Simulation summary

Compound & Symmetry & Case & Method & Remark & Result & measured \\
\hline
Si8C7Ge & Pm & - & PET-OMAD-S (machine-learned potential) & - & bulk elastic modulus 184 GPa & - \\
WCoSi & Amm2 & +0.8% [010] uniaxial strain & PBE & - & average volume per atom 12.4 Å^3/atom & - \\
HgTlAsCl & P3m1 & pressurized to 2 GPa & LDA & - & calculated energy gap 0.00 eV & - \\
Sc6InN7 & Immm & +6.75% shear strain between [100] and [001] & LDA & doubtful: the gap is so narrow that the bands may be inverted & electron effective mass 0.24 m_e & - \\
BaZnAsF & P4/nmm & on the lattice of BaCdAsF & vdW-DF-cx & - & calculated energy gap 0.16 eV & - \\
ilmenite-type LiTaO3 & R-3 & - & revTPSS & - & ΔH$_{f}$ -2.62 eV/atom & LiTaO3 (hexagonal, R3c): formation enthalpy = -1419.2 kJ/mol (298 K) \\
Pb$_{2}$SiSe$_{4}$ & P2$_{1}$/c & - & r2SCAN & doubtful: the result may have an error that comes from the set-up or the analysis & electron effective mass 0.56 m_e & - \\
CuScPCl & R3m & - & LDA & doubtful: it includes the strain energy of another functional's geometry & ΔH$_{f}$ -0.80 eV/atom & - \\
FeCo$_{2}$NiB$_{4}$ & Pm & - & PBE & - & density of states N(E) averaged over approximately E$_{F}$ ± 0.2 eV 0.314 states/eV per atom; spin polarization near E$_{F}$ -28.48 %; largest atomic spin magnetic moment 0.425 Bohr magnetons & - \\
hexagonal InN & - & -2.25% equibiaxial strain in (10-10), other strain components zero & PBE & - & energy difference ΔE with respect to the unstrained lattice 15.98 meV/atom; average in-plane stress (tensile positive) -7.020 GPa & - \\
NbWS4 & - & sheet, +4% biaxial strain in its plane & rSCAN & - & density of states N(E) averaged over approximately E$_{F}$ ± 0.2 eV 0.355 states/eV per atom & - \\
Ag5NiSn2 & Pmm2 & +2% uniaxial strain along [100] & PBEsol & - & density of states N(E) averaged over approximately E$_{F}$ ± 0.2 eV 0.353 states/eV per atom & - \\
Ba$_{2}$TiPbO$_{6}$ & P4/mmm & pressurized to 10 GPa & revPBE & - & calculated energy gap 0.55 eV & - \\
Ga$_{2}$SeS & - & ultrathin sheet & revPBE+D3(BJ) & without LO-TO splitting & ω$_{max}$(Γ) 342 cm^-1 & - \\
Ta5NbN3 & Cm & +2% biaxial strain in the (001) plane & PET-MAD-S 1.6 (machine-learned potential) & - & average volume per atom 13.6 Å^3/atom & - \\
SnZnO$_{2}$ & P4mm & - & PBE+D3(BJ) & - & average volume per atom 16.7 Å^3/atom & - \\
Eu$_{2}$TeSe & R-3m & - & r2SCAN+rVV10 & - & total magnetic moment per atom 3.50 Bohr magnetons per atom & - \\
MgCdSe$_{2}$ & I-42d & - & PBEsol & - & total (electronic + ionic) dielectric constant 8.7 & - \\
WGeSi & Cmcm & -1% biaxial strain in the (010) plane & PBE & - & calculated energy gap 0.00 eV & - \\
Ga$_{2}$S$_{3}$ & R-3c & biaxial ε$_{∥}$ = +3.6%, (0001) plane & PBE & - & calculated energy gap 0.00 eV & unstrained Ga2S3 (Cc): band gap = 3.2 eV \\
SrV$_{3}$O$_{8}$ & P2$_{1}$/m & - & PBE+U & - & average volume per atom 13.7 Å^3/atom & - \\
LaAlO$_{3}$ & I4/mcm & +1.5% [001] uniaxial strain & PET-MAD-S 1.6 (machine-learned potential) & - & frequency of the lowest Γ-point optical mode (negative values denote imaginary frequencies) 28.16 cm^-1 & - \\
ScNbN$_{2}$Cl$_{2}$ & P-6m2 & - & rev-vdW-DF2 & - & density of states N(E) averaged over approximately E$_{F}$ ± 0.2 eV 0.733 states/eV per atom; shear modulus (VRH average) 27.20 GPa; Young's modulus E in the Hill approximation 70.46 GPa; elastic stiffness c11 188.5 GPa; elastic stiffness c12 100.7 GPa; elastic stiffness c13 20.24 GPa & - \\
yttrium lutetium aluminum oxide YLuAl2O6 & P-3m1 & - & SCAN & - & hole effective mass (harmonic mean over directions) 1.271 m_e & - \\
SnI$_{4}$ & P-43m & - & rev-vdW-DF2 & - & average volume per atom 45.8 Å^3/atom & SnI4 (Pa-3): volume = 46.07 Å³/atom (diffraction) \\
BiMnTe$_{3}$ & C2/m & - & HSE06 & - & calculated energy gap 0.00 eV & - \\
Zn$_{2}$SeS & P-4m2 & biaxial ε$_{∥}$ = -1%, (001) plane & PBE & - & energy difference ΔE with respect to the unstrained lattice 0.912 meV/atom; average in-plane stress (tensile positive) -0.773 GPa & - \\
RuPtMn$_{2}$ & F-43m & - & PBEsol & not the ground state; doubtful & total magnetic moment per atom 1.13 Bohr magnetons per atom & - \\
CoFe & Amm2 & -0.5% [001] uniaxial strain & PBE & - & maximum first-shell bond length around iron 2.477 angstrom; average transverse strain 0.144 % & - \\
YNi$_{3}$ & Pm-3m & - & r2SCAN+rVV10 & - & average volume per atom 13.9 Å^3/atom & YNi3 (R-3m): volume = 14.57 Å³/atom (diffraction) \\
Ni$_{3}$Cu$_{3}$In$_{2}$ & R3m & pressurized to 3 GPa & PBEsol & - & average volume per atom 12.8 Å^3/atom & - \\
Ti$_{3}$GeO$_{8}$ & Cmmm & biaxial ε$_{∥}$ = +1.2%, (010) plane & PBE & - & cell parameter a 6.586 angstrom; b 6.493 angstrom; c-axis length 5.987 angstrom; calculated density 4.465 g/cm³; mean nearest-neighbour distance 1.952 angstrom; shortest Ge nearest-neighbour distance 1.919 angstrom & - \\